Simulation summary

crystal  symmetry  case  method  remark  result  experiment
tetragonal IrCoAl₂  P4/mmm  +1.6% uniaxial strain parallel to [100]  PBEsol  -  N(E) within ~0.2 eV of E_F 0.308 states/eV per atom; average Fermi velocity 4.068 10⁵ m/s; spin polarisation in the vicinity of the Fermi level 14.77 %; largest local spin magnetic moment μ_spin 0.265 μB; elastic strain energy 2.668 meV atom⁻¹; stress along the uniaxial loading direction (positive for tension) 4.236 GPa  -
BaTiIr6Si4  P6/mmm  -  PBEsol  -  calculated density 12.39 g/cm3; mean nearest-neighbor separation 2.535 angstrom; a-axis lattice constant 5.536 angstrom; lattice parameter c 7.323 angstrom; mean distance d_avg of the 20 nearest atoms from the Ti site 3.296 angstrom  -
orthorhombic GeO  Cmce  -  r²SCAN  doubtful: it includes the strain energy of another functional's geometry  enthalpy of formation -1.00 eV per atom  GeO (phase not stated): formation enthalpy = -261.9 kJ/mol (298.15 K, brown form)
Cd6S5Se  P3m1  -  MACE-MPA-0 (machine-learned potential)  -  cell volume per atom 26.9 Å3/atom  -
Ga2PAs  P3m1  on the lattice of In2PAs  PBE  doubtful  VRH shear modulus G 28.75 GPa; VRH Young's modulus 56.16 GPa; second-order elastic constant C11 57.63 GPa; second-order elastic constant C12 0.51 GPa; second-order elastic constant C13 -4.43 GPa; second-order elastic constant C33 62.40 GPa  -
MoO₂  -  nanosheet, ε_biax = +2% in plane  r²SCAN  -  VBM depth below vacuum 6.73 eV  -
monoclinic GeSiO₄  C2  +3% uniaxial strain parallel to [001]  HSE06@PBE  -  calculated bandgap 6.36 eV  -
monoclinic GeC  Pm  +1% uniaxial strain parallel to [100]  PBE  -  calculated bandgap 0.00 eV  -
Cd3ZnS4  Cm  +1.2% uniaxial strain along [100]  r²SCAN  -  cell volume per atom 24.0 Å3/atom  -
monoclinic ZrHfO₄  P2₁/m  at 6 GPa  r²SCAN  -  a-axis lattice constant 6.238 angstrom; length of lattice vector b 3.557 angstrom; lattice parameter c 6.238 angstrom; calculated density 8.550 g/cm3; mean nearest-neighbor separation 2.059 angstrom; mean distance d_avg of the 6 nearest atoms from the Hf site 2.142 angstrom  -
GeSiCSn  Cm  at 5 GPa  LDA  -  N(E) within ~0.2 eV of E_F 0.318 states/eV per atom  -
monoclinic TiVO₄  P2₁/c  -  PBE  -  N(E) within ~0.4 eV of E_F 0.424 states/eV per atom; spin polarisation in the vicinity of the Fermi level 90.17 %; largest local spin magnetic moment μ_spin 0.756 μB  -
cubic Mg₃ZnO₄  Pm3̄m  -  revPBE  doubtful: it includes the strain energy of another functional's geometry  enthalpy of formation -2.19 eV per atom  -
orthorhombic CdInAlO₄  Imma  shear strain of +3.38% between the [001] and [100] directions  HSE06@PBE  -  calculated smallest valence-to-conduction band gap at the same k-point 2.852 eV  -
L12 AuCu3  Pm-3m  +3% uniaxial strain along [001], other dimensions held  AM05  -  N(E) within ~0.2 eV of E_F 0.297 states/eV per atom; average Fermi velocity 8.641 10⁵ m/s; elastic strain energy 5.537 meV atom⁻¹; stress along the uniaxial loading direction (positive for tension) 4.894 GPa  -
Ti3VO8  Cm  -1% biaxial strain in the (001) plane  PBE  -  largest local spin magnetic moment μ_spin 0.742 μB; elastic strain energy 2.886 meV atom⁻¹; mean in-plane stress σ_∥ (positive = tensile) 0.800 GPa  -
zinc-blende TaN  -  -  LDA  -  cell volume per atom 12.8 Å3/atom  TaN (P6/mmm): volume = 11.31 Å³/atom (diffraction)
hexagonal HfMoN₂  P6̄m2  +1% isotropic strain within the (0001) plane  PET-MAD-S 1.6 (machine-learned potential)  -  cell volume per atom 10.8 Å3/atom  -
rhombohedral MgFeO₃  R3̄  -  rev-vdW-DF2  doubtful: the average over energy may be far from the value at the Fermi level itself, and can even change the other way  N(E) within ~0.2 eV of E_F 0.575 states/eV per atom  -
tetragonal W₃Ge₂Si₄  I4/mmm  (001)-plane biaxial strain: +2.25%, cell clamped out of plane  PBEsol  -  calculated bandgap 0.00 eV  -
rhombohedral La₂AlRuO₆  R3̄  -  PBE  -  enthalpy of formation -2.70 eV per atom  -
tetragonal MgYGaO₄  I4mm  -  PBE  -  calculated density 4.994 g/cm3; mean nearest-neighbor separation 1.944 angstrom; a-axis lattice constant 3.743 angstrom; average distance from the Mg site to the atoms in its nearest-neighbour shell 1.948 angstrom  -
monoclinic ZrPtGe₂Si₂  C2  -  MACE-MPA-0 (machine-learned potential)  -  enthalpy of formation -0.24 eV per atom  -
tetragonal WAl₃  I4/mmm  -  r²SCAN  -  N(E) within ~0.2 eV of E_F 0.592 states/eV per atom; average Fermi velocity 4.380 10⁵ m/s  -
tetragonal Ni₂CoPtAl₄  P4/mmm  -  r²SCAN  -  calculated bandgap 0.00 eV  -
cubic CdS  F4̄3m  -0.5% isotropic strain within the (001) plane  PET-OMat-S (machine-learned potential)  -  cell volume per atom 26.1 Å3/atom  unstrained CdS (F-43m): volume = 24.81 Å³/atom (diffraction)
LaBiAl2O6  P4/nbm  -  r²SCAN  -  calculated bandgap 3.43 eV  -
trigonal CdZnO₂  P3m1  (0001)-plane biaxial strain: -2.25%, cell clamped out of plane  PW91  doubtful: the gap is so narrow that the bands may be crossed or inverted  calculated smallest valence-to-conduction band gap at the same k-point 0.057 eV  -
tetragonal LaTiSc₂O₆  I4̄2m  -  PBE  -  enthalpy of formation -3.08 eV per atom  -
monoclinic NaLiIr₂O₄  P2/m  +1.2% isotropic strain within the (010) plane  PBE  -  electron effective mass 1.14 m0  -
AlNbO4  P-4m2  -  r²SCAN  doubtful  m_h* (harmonic average over directions) 1.071 m0  -
tetragonal FePt₃  P4/mmm  uniaxial [001] strain of +1.6%, laterally clamped  SevenNet-0 (machine-learned potential)  -  elastic strain energy 3.500 meV atom⁻¹; stress along the uniaxial loading direction (positive for tension) 4.742 GPa  -